We ran rMS-RPBEl on hexagonal CuHf₆TeSe (P6̄) (remark: doubtful: it includes the strain energy of another functional's geometry) and found that its E_form is -0.46 eV/atom.

When orthorhombic CdMg₃F₈ (Cmmm) ((100) biaxial strain, ε = +1.5%) is calculated with GGA-PBEsol, the distance from Mg to its farthest first-shell neighbor is 2.085 Å and the (100) out-of-plane strain is -0.770 %.

We ran LDA on monoclinic Ni₃CoTi₄Si₄ (Pm) (under uniaxial strain of -4.5% in the [010] direction, other dimensions fixed) and found that its electronic density of states near the Fermi level (within about 0.4 eV) is 0.606 states/eV per atom.

When trigonal SnLaSbO₆ (P3̄1m) is calculated with HSE06, the mean atomic volume is 14.5 Å^3/atom.

When rhombohedral Cu₃MoTi₃ (R3m) (at 1.5 gigapascals) is calculated with MACE-MPA-0 (machine-learned potential), the mean atomic volume is 14.6 Å^3/atom.

When rhombohedral Al₄IrCo₂ (R3̄m) (in the Co₂NiAl₄ lattice) is calculated with WC, the electronic density of states near the Fermi level (within about 0.2 eV) is 0.560 states/eV per atom.

When GdNbS4 (C2/c) is calculated with SevenNet-l3i5 (machine-learned potential) (remark: without LO-TO splitting), the maximum zone-center phonon frequency (no LO-TO splitting) is 410 cm^-1.

When Al3GaO4 (C2) (-1% biaxial strain in the (001) plane) is calculated with HSE06, the photon energy at which the absorption coefficient reaches 10 μm⁻¹ is 3.644 eV, the 589 nm reflectivity is 11.09 %, the real part of the complex refractive index at 589 nm is 1.998, the optical extinction coefficient at a wavelength of 589 nm is 0.000, the real part of the complex refractive index at 193 nm is 1.767 and the optical extinction coefficient at a wavelength of 193 nm is 0.681.

When monoclinic PdNiCo₂ (P2₁/m) is calculated with optB88-vdW, the electronic density of states near the Fermi level (within about 0.2 eV) is 1.139 states/eV per atom, the spin polarization near EF is -74.09 % and the largest local magnetic moment (spin contribution) is 1.720 μ_B.

When triclinic Co₂Gd₂B₃C (P1) (at 1.5 gigapascals) is calculated with HSE06, the calculated band gap is 0.00 eV.

When triclinic FeNaClBr₃ (P1) is calculated with HSE06, the total magnetic moment per atom is 0.00 μB/atom.

When rhombohedral ZnAg₂La₄Mg (R3̄m) (under uniaxial strain of +1% in the [0001] direction, other dimensions fixed) is calculated with PET-OMat-S (machine-learned potential), the strain energy per atom is 0.682 meV/atom and the uniaxial stress (+ tensile, − compressive) is 0.749 GPa.

We ran TASK on trigonal BiAs₅Se₆Te₃ (P3m1) and found that its calculated lowest direct bandgap is 0.615 eV.

We ran rev-vdW-DF2 on 3R graphite (carbon) (under uniaxial strain of +2.4% in the [11̄00] direction, other dimensions fixed) and found that its strain energy per atom is 15.80 meV/atom and its uniaxial stress (+ tensile, − compressive) is 23.83 GPa.

When CoNiAl4O8 (F-43m) is calculated with MACE-MPA-0 (machine-learned potential) (remark: not the ground state), the arithmetic mean of the Voigt and Reuss shear moduli is 74.13 GPa, the E_VRH is 196.7 GPa, the C11 is 245.7 GPa, the C12 is 160.3 GPa, the C44 is 107.2 GPa and the Hill-averaged Poisson ratio is 0.326.

We ran HSE06 on orthorhombic VPbS₃ (Cmc2₁) (in the ferromagnetic phase) (remark: doubtful: it includes the strain energy of another functional's geometry) and found that its E_form is -0.76 eV/atom.

We ran r2SCAN+rVV10 on Sn2Te3 (R-3m) (+2.4% biaxial strain in the (0001) plane) and found that its mean atomic volume is 32.3 Å^3/atom.

When hexagonal Ni₃FeSi₂ (P6̄m2) is calculated with GGA-PBEsol, the electronic density of states near the Fermi level (within about 0.2 eV) is 0.716 states/eV per atom, the spin polarization near EF is -13.54 % and the largest local magnetic moment (spin contribution) is 0.867 μ_B.

We ran HSE06 on Sc4RhAu2Ga (R-3m) and found that its calculated band gap is 0.00 eV.

When trigonal palladium(II) metaarsenate (P3̄1m) ((101̄0) biaxial strain, ε = -0.5%) is calculated with optB88-vdW, the electronic density of states near the Fermi level (within about 0.2 eV) is 0.439 states/eV per atom.

We ran BEEF-vdW on MgAl2Se4 (Ima2) (C2 order) and found that its mean atomic volume is 26.0 Å^3/atom.

We ran LDA on orthorhombic RuCr₃Mo₂Mn₂ (Pmmm) and found that its electronic density of states near the Fermi level (within about 0.2 eV) is 1.074 states/eV per atom, its spin polarization near EF is 27.28 % and its largest local magnetic moment (spin contribution) is 2.514 μ_B.

We ran GGA-PBEsol on rhombohedral indium trifluoride (R3̄c) ((0001) biaxial strain, ε = +1.5%) and found that its mean atomic volume is 15.3 Å^3/atom. Measurements on unstrained InF3 (R-3c) find a volume of 15.19 Å³/atom (diffraction).

When rhombohedral SnSb₂Te₄ (R3̄m) (-0.75% axial strain in the [11̄00] direction) is calculated with evGW0@r2SCAN, the calculated band gap is 0.41 eV.